Calculated properties

Within MACE-MPA-0 (machine-learned potential), corundum-type Ti2O3 (R-3c) (+1% biaxial strain in the (10-10) plane) is found to have an average volume per atom of 11 Å³ per atom. Measurements on unstrained Ti2O3 (R-3c) find a volume of 10.44 Å³/atom (diffraction).
tetragonal ThSbSe (P4/nmm) was studied in AM05, where its average volume per atom equals 26 Å³ per atom.
Within PET-OMAD-S+D3(BJ) (machine-learned potential), wurtzite indium antimonide (P63mc) is found to have an average volume per atom of 33 Å³ per atom. In the lab, InSb (F-43m) shows a volume of 34.12 Å³/atom (diffraction).
orthorhombic ScAlPAs (Pmm2) was studied in revPBE, where its average volume per atom equals 25 Å³ per atom.
Within PET-MAD-S 1.6 (machine-learned potential), MgZnO2 (Cm) (+4.5% uniaxial strain along [010]) is found to have an average volume per atom of 12 Å³ per atom.
Within MEAM (force field), tetragonal Mn2Fe2CoNi3 (P4mm) (under biaxial strain of +3% in the (001) plane) is found to have an average volume per atom of 12 Å³ per atom.
Within MACE-MPA-0 (machine-learned potential), monoclinic MgZn2O3 (Cm) (under biaxial strain of +3.6% in the (100) plane) is found to have an average volume per atom of 13 Å³ per atom.
MgSnAl4O8 (F-43m) was studied in SevenNet-l3i5 (machine-learned potential), where its average volume per atom equals 11 Å³ per atom.
CsAu3O2 (P-3m1) was studied in r2SCAN, where its average volume per atom equals 26 Å³ per atom.
Within PBEsol, AlGaBi2 (P4/mmm) is found to have an average volume per atom of 25 Å³ per atom.
Within PBEsol, WVGe2Si2 (P4mm) is found to have an average volume per atom of 14 Å³ per atom.
Within LDA, Cu3Au-type TiZn3 ([110] axis strained uniaxially by +2%) is found to have an average volume per atom of 14 Å³ per atom. As measured, unstrained TiZn3 (Pm-3m) has a volume of 15.20 Å³/atom (diffraction).
Within PET-OMAD-S (machine-learned potential), hexagonal Ta2WN3 (P-6) ([0001] axis strained uniaxially by -2.25%) is found to have an average volume per atom of 11 Å³ per atom.
orthorhombic GaSn (Imm2) was studied in PBE, where its average volume per atom equals 24 Å³ per atom.
spinel CdIn2O4 (Fd-3m) was studied in vdW-DF-C09, where its average volume per atom equals 14 Å³ per atom. In experiments on it, the volume is 13.75 Å³/atom (diffraction).
orthorhombic NaCuGaS3 (Imm2) was studied in MACE-MPA-0 (machine-learned potential), where its average volume per atom equals 19 Å³ per atom.